First-principles data

Q: What does DFT (PBEsol) give for Li₂GaAlO₄ (lithium gallium aluminum oxide) (C2/m, no. 12) (biaxially strained by +3% in the (010) plane)?
A: The maximum distance from Li to its first-shell neighbors is 2.268 Å and the perpendicular strain ε⊥ along the (010) normal is -0.937 %.

Task: estimate the DFT (PBEsol) result for In4Te2SeS (Fmm2) (at 1 GPa).
Answer: volume 27 Å3/atom

Task: estimate the vdW-DF result for GaAl₃O₆ (gallium aluminum oxide) (R3, no. 146).
Answer: volume 9 Å3/atom

Task: estimate the rev-vdW-DF2 result for In₄AlP₅ (indium aluminum phosphide) (R3m, no. 160).
Answer: volume 25 Å3/atom

Task: estimate the LDA (VWN) result for Sn2SSe (P21/m).
Answer: effective mass of electrons 0.19 mₑ

In the lab, CuS (P63/mmc) shows a volume of 16.82 Å³/atom (55 K, diffraction).
Q: What does DFT (PBEsol) give for CuS (copper sulfide) (P4₂/mmc, no. 131)?
A: The volume is 17 Å3/atom.

Task: estimate the DFT (PBEsol) result for CoCu intermetallic (P6₃/mmc, no. 194).
Answer: min. optical phonon freq. at Γ (imag. as negative) 90.88 1/cm

Q: What does PET-OMat-S (machine-learned potential) give for ZrWMo₂N₄ (zirconium tungsten molybdenum nitride) (P-3m1, no. 164) (remark: without LO-TO splitting)?
A: The maximum zone-center phonon frequency (no LO-TO splitting) is 792 1/cm.

Q: What does r2SCAN meta-GGA give for WGe₂ (tungsten germanide) (I4/mmm, no. 139) (under 1.5 GPa)?
A: The min. optical phonon freq. at Γ (imag. as negative) is 171.0 1/cm.

When unstrained ZnSiO3 (C2/c) is measured, the volume is 11.05 Å³/atom (diffraction).
Q: What does rigid-ion Morse (force field) give for ZnSiO3 (R32) (+2.4% uniaxial strain along [0001])?
A: The volume is 9 Å3/atom.

Task: estimate the r2SCAN meta-GGA result for FePtMnNi intermetallic (Pmmm, no. 47).
Answer: net magnetic moment μ 2.0 μ_B/atom

Q: What does GFN1-xTB (tight binding) give for WMoS₄ (tungsten molybdenum sulfide) (P-6m2, no. 187) (biaxially strained by +3% in the (0001) plane) (remark: doubtful: it relaxed to a cell whose proportions differ from the given one's by over 8%)?
A: The E_strained − E_unstrained is 19.64 meV/atom and the average of the two in-plane principal stresses (tension taken as positive) is 5.790 GPa.

Task: estimate the DFT (PBE) result for SnGe2Se3 (I4/mmm).
Answer: formation energy -0.3 eV/atom

Q: What does vdW-DF-cx give for TaWCrC (tantalum tungsten chromium carbide) (P-3m1, no. 164) (+2.4% uniaxial deformation along [0001])?
A: The mean density of states in a window of roughly ±0.2 eV centred on EF is 0.856 states/eV per atom.

Task: estimate the rev-vdW-DF2 result for MoReS₂Se₂ (P-6m2, no. 187) (-1.5% uniaxial deformation along [11-20]).
Answer: mean density of states in a window of roughly ±0.2 eV centred on EF 0.355 states/eV per atom

Q: What does DFT (PBEsol) give for Ga₄Sb₃Bi (Cm, no. 8) (ordering with Cm symmetry, 46% of pairs unlike)?
A: The computed energy gap is 0.0 eV.

Q: What does PET-OMat-S (machine-learned potential) give for Hf₃Cu₄Ge₂ (hafnium copper germanide) (P-62m, no. 189) (+3.6% uniaxial deformation along [11-20])?
A: The volume is 16 Å3/atom.

Q: What does GFN1-xTB (tight binding) give for SiGe (R3m, no. 160) ((0001) in-plane biaxial strain of +2.4%, no out-of-plane cell relaxation)?
A: The E_strained − E_unstrained is 13.97 meV/atom and the average of the two in-plane principal stresses (tension taken as positive) is 3.751 GPa.

Task: estimate the DFT (PBEsol) result for TiRuIrAl intermetallic (P4mm, no. 99) (+3% strain along [001], no Poisson relaxation) (remark: doubtful).
Answer: E_strained − E_unstrained 14.78 meV/atom

Q: What does MACE-MPA-0 (machine-learned potential) give for SnHf₅N₈ (tin hafnium nitride) (R-3m, no. 166)?
A: The volume is 13 Å3/atom.

Task: estimate the DFT (PBE) result for Pb₂ZrHfO₆ (lead zirconium hafnium oxide) (Pmm2, no. 25) (-1.6% uniaxial deformation along [001]).
Answer: E_strained − E_unstrained 1.702 meV/atom and uniaxial normal stress (compression negative) -2.303 GPa

Q: What does PET-MAD-S 1.6 (machine-learned potential) give for LiInTaP3 (Ama2) (remark: doubtful: it relaxed to a cell whose proportions differ from the given one's by over 8%; without LO-TO splitting)?
A: The maximum zone-center phonon frequency (no LO-TO splitting) is 393 1/cm.

Task: estimate the DFT (PBEsol) result for cubic K2SnCl6 (Fm-3m) (remark: doubtful).
Answer: hole eff. mass (directional harmonic avg.) 1.339 mₑ

Experiment gives CdS (wurtzite, P63mc) a static permittivity of 10 (300 K).
Task: estimate the DFT (PBE) result for CdS (cadmium sulfide) (P6₃mc, no. 186) (remark: doubtful).
Answer: static dielectric constant 10